Calculated properties

With LDA, we obtain for rutile tin dioxide (space group P4₂/mnm) (at a pressure of 8 GPa) a volume of 11.5 Å³/atom. In experiments on SnO2 (P42/mnm) at ambient pressure, the volume is 11.92 Å³/atom (diffraction). With PBE, we obtain for NaLiHg (space group P-6m2) a lowest optical phonon at the zone centre (negative if imaginary) of -36.20 cm⁻¹. Calculations on Sc4O3S3 (space group P2/m) (at 12 GPa) with r2SCAN+D3(BJ) (remark: doubtful: the gap is so narrow that the bands may be crossed or inverted) yield a calculated smallest direct gap of 0.119 eV. Calculations on Cr1 N6 Nb4 Ta1 (space group P3m1) with PET-MAD-S 1.6 (machine-learned potential) yield a volume of 10.5 Å³/atom. Calculations on O9 Pb3 Ru2 Sn1 (space group P4/mmm) with vdW-DF-cx yield a net moment of 0.24 μB/atom. Calculations on ordered In₀.₅Al₀.₅Sb (space group P4̄m2) (+1% isotropic strain within the (001) plane) with PET-OMat-S (machine-learned potential) yield a volume of 33.5 Å³/atom. With MACE-MPA-0 (machine-learned potential), we obtain for ordered In₀.₅Ga₀.₅AlO₃ (space group Cm) (remark: without LO-TO splitting) a top optical phonon of 786 cm-1. With r2SCAN, we obtain for SnZn3Te4 (space group P4/mmm) a lattice constant a of 4.194 Å, a lattice constant c of 11.68 Å, a density of 6.673 g/cm³, a mean distance to the nearest neighbour of 2.840 Å, a shortest distance from Zn to its first shell of neighbours of 2.795 Å and a longest distance from Zn to its first shell of neighbours of 3.044 Å. Calculations on Cd1 Cs2 I6 Sn1 (space group P4/m) with PBE+D3 (remark: doubtful: it includes the strain energy of another functional's geometry) yield an energy of formation of -1.41 eV/atom. With r2SCAN+D4, we obtain for InTe (indium monotelluride) (space group P6̄m2) a volume of 36.3 Å³/atom. In experiments on InTe (Fm-3m), the volume is 29.22 Å³/atom (diffraction). With PBEsol, we obtain for Ga6P5As (space group P3m1) (+6.75% shear strain between [0001] and [1-100]) (remark: without LO-TO splitting) a top optical phonon of 379 cm-1. Calculations on ordered Ge₀.₁Si₀.₉ (space group I4̄m2) (uniaxial strain ∥ [100]: +0.8%) with Tersoff (force field) yield an energy relative to the unstrained cell of 0.568 meV/atom and a uniaxial stress, positive in tension of 1.125 GPa. Calculations on TiO2 (space group P3221) (-1.2% biaxial strain in the (11-20) plane) with PBEsol yield a lowest optical phonon at the zone centre (negative if imaginary) of 68.53 cm⁻¹, a mean electronic relative permittivity of 3.706 and a long-wavelength refractive index (mean over directions) of 1.925. When unstrained TiO2 (phase not stated) is measured, the refractive index is 2.7. When unstrained TiO2 (rutile, P42/mnm) is measured, the electronic permittivity is 7.37 (weighted mean over directions). With PBEsol, we obtain for CuPt-ordered In2AsSb (space group R3m) a volume of 31.4 Å³/atom. Calculations on ordered GaP₀.₂₅As₀.₅Sb₀.₂₅ (space group I4̄2m) with PBE (remark: doubtful: the gap is so narrow that the bands may be inverted) yield a hole mass (harmonic mean over directions) of 0.046 m_e. Calculations on Ir1 Si4 V2 Zr1 (space group Pm) with PBE (remark: doubtful: it includes the strain energy of another functional's geometry) yield an energy of formation of -0.44 eV/atom. Calculations on Cd1 Mg1 O3 Sn1 (space group P4mm) (at a pressure of 2 GPa) with PBE+D3(BJ) yield a change in volume of -3.282 %. With revPBE, we obtain for ordered Sn₀.₅Ge₀.₅O₂ (space group Cmmm) (remark: without LO-TO splitting) a top optical phonon of 725 cm-1. With PBE, we obtain for CuAu-ordered InGaP2 (space group P-4m2) (remark: without LO-TO splitting) a top optical phonon of 326 cm-1. Experimentally, InGaP2 (alloy, F-43m) has a highest zone-centre phonon of 372 cm⁻¹ (infrared transmission). Calculations on HfO₂ (hafnium oxide) (space group P4₂/nmc) (-1.6% isotropic strain within the (001) plane) with SevenNet-l3i5 (machine-learned potential) yield an energy relative to the unstrained cell of 10.14 meV/atom and a mean in-plane stress, positive in tension of -9.119 GPa. With PBE, we obtain for ordered In₀.₅Al₀.₅P₀.₅As₀.₅ (space group Pmm2) a volume of 24.8 Å³/atom. Calculations on CrN (chromium nitride) (space group I4/mmm) (-2.4% uniaxial deformation along [110], cell otherwise fixed) with PBE yield a density of states within about 0.4 eV of the Fermi level of 0.538 states/eV per atom, a largest spin moment on one atom of 2.291 μB, an energy relative to the unstrained cell of 10.12 meV/atom and a uniaxial stress, positive in tension of -15.05 GPa. Experiment gives unstrained CrN (NaCl type) an ordered moment of 2.4 μB (for Cr, low temperature, neutron diffraction). Calculations on InAlO3 (space group R3m) with rSCAN yield an energy of formation of -2.34 eV/atom. Calculations on Ni1 Pd2 Si2 W1 (space group P3m1) with PET-OMat-S (machine-learned potential) yield a shear modulus (Hill average) of 23.02 GPa, a Young's modulus (Hill average) of 66.25 GPa, an elastic constant C11 of 237.9 GPa, an elastic constant C12 of 212.5 GPa, an elastic constant C13 of 103.8 GPa and an elastic constant C33 of 315.1 GPa.